DFT results

When a sheet of Ta2PdS6 (+1.6% in-plane biaxial strain) is calculated with DFT (PBE), the theoretical band-gap energy is 0.00 eV. We ran r2SCAN meta-GGA on ordered NbW0.5Mo0.5S4 in #25 ((010) in-plane biaxial strain of -2%) and found that its theoretical band-gap energy is 0.00 eV. When trigonal Se in #154 ((10-10) in-plane biaxial strain of -2.4%) is calculated with HSE06@PBE, the theoretical band-gap energy is 1.17 eV. When unstrained Se (grey (trigonal), P3121) is measured, the band gap is 1.8 eV. We ran DFT (PBEsol) on cubic perovskite BaTiO3 and found that its theoretical band-gap energy is 1.77 eV. Measurements on it find a band gap of 3.41 eV (thermal gap from high-temperature equilibrium conductivity (above 600 C), conductivity minimum vs PO2). We ran PBE0@PBE on BaAlGeH in P3m1 (-1.5% uniaxial strain along [0001]) and found that its theoretical band-gap energy is 1.64 eV. When a sheet of TiS2 (cell parameters taken from HfS2) is calculated with HSE06 hybrid DFT, the theoretical band-gap energy is 1.44 eV. We ran WC on 2H-CuScO2 in #194 (cell parameters taken from CuInO2) and found that its theoretical band-gap energy is 2.33 eV. In experiments on unstrained CuScO2 (phase not stated), the optical gap is 3.3 eV. We ran DFT (PBE) on ZnIn2SiO6 in #187 and found that its theoretical band-gap energy is 0.00 eV. We ran DFT (PBE) on Cd3CoSe2S2 in #38 (nonmagnetic calculation) and found that its theoretical band-gap energy is 0.00 eV. When RhAl3 in #123 is calculated with r2SCAN meta-GGA, the theoretical band-gap energy is 0.00 eV. When wurtzite AlN in P63mc is calculated with B3PW91, the theoretical band-gap energy is 6.06 eV. In the lab, AlN (P63mc) shows a band gap of 6.2 eV (wurtzite, 300 K, direct). We ran HSE06@PBE on I-AuBr ((110) in-plane biaxial strain of +2%, no out-of-plane cell relaxation) and found that its theoretical band-gap energy is 2.57 eV. We ran RPBE on Sb2Ti2O7 in #227 and found that its theoretical band-gap energy is 1.99 eV. We ran LAK on Ba2BiTaO6 in P4/mmm (at 7.5 GPa) and found that its theoretical band-gap energy is 0.00 eV. When Ba2BiTaO6 (R-3) is measured, the band gap is 3.2 eV (film, 40 nm, optical absorption). We ran HSEsol on Li2F3 in R-3c and found that its theoretical band-gap energy is 0.00 eV. We ran DFT (PBEsol) on ordered MgSe0.4Te0.6 in #12 and found that its theoretical band-gap energy is 0.83 eV. We ran PBE0 on hexagonal Y2O3 in #164 (at p = 2.5 GPa) and found that its theoretical band-gap energy is 6.51 eV. Experiment gives Y2O3 (cubic, Ia-3) at ambient pressure a band gap of 5.6 eV. When Hf4S3Se3Te2 in Pm is calculated with TPSS, the theoretical band-gap energy is 0.00 eV. We ran DFT (PBE) on LaY3Pt4Bi4 in #8 and found that its theoretical band-gap energy is 0.00 eV. We ran PBE0@PBE on chalcopyrite AgGaSe2 in I-42d (-0.8% uniaxial strain along [100]) and found that its theoretical band-gap energy is 1.91 eV. When unstrained AgGaSe2 (I-42d) is measured, the band gap is 1.83 eV (direct). When WMo2Si6 in C222 (-4.5% uniaxial strain along [010], other dimensions held) is calculated with HSE06 hybrid DFT, the theoretical band-gap energy is 0.45 eV. When K5AgS3 in #189 is calculated with HSE06@PBE, the theoretical band-gap energy is 2.07 eV. We ran r2SCAN meta-GGA on PtNi3Al4 in #146 and found that its theoretical band-gap energy is 0.00 eV. When In2GaAl3Sb6 in Cm is calculated with PBE0@PBE, the theoretical band-gap energy is 1.29 eV. When a sheet of PbTiBr6 (ε = +3.2% along the shortest lattice translation, zero transverse strain) is calculated with DFT (PBE), the theoretical band-gap energy is 1.53 eV. We ran LAK on GeBi2In2Te7 in #164 and found that its theoretical band-gap energy is 0.00 eV. We ran DFT-LDA on Sr2HfLaO6 in #225 and found that its theoretical band-gap energy is 0.00 eV. We ran DFT (PBE) on zinc-blende GaAs in F-43m and found that its theoretical band-gap energy is 0.15 eV. As measured, GaAs (F-43m) has a band gap of 1.42 eV (sphalerite, 298 K). We ran DFT-LDA on AgAl in Pm (-1.5% biaxial strain in the (001) plane) and found that its theoretical band-gap energy is 0.00 eV. When Ge5Si9 in #5 is calculated with HSE06@PBE, the theoretical band-gap energy is 1.10 eV. We ran r2SCAN meta-GGA on Na3ScF2Cl4 in #139 and found that its theoretical band-gap energy is 4.80 eV. We ran PBE0@PBE on SnGeO3 in #12 ((001) in-plane biaxial strain of -0.75%) and found that its theoretical band-gap energy is 1.87 eV.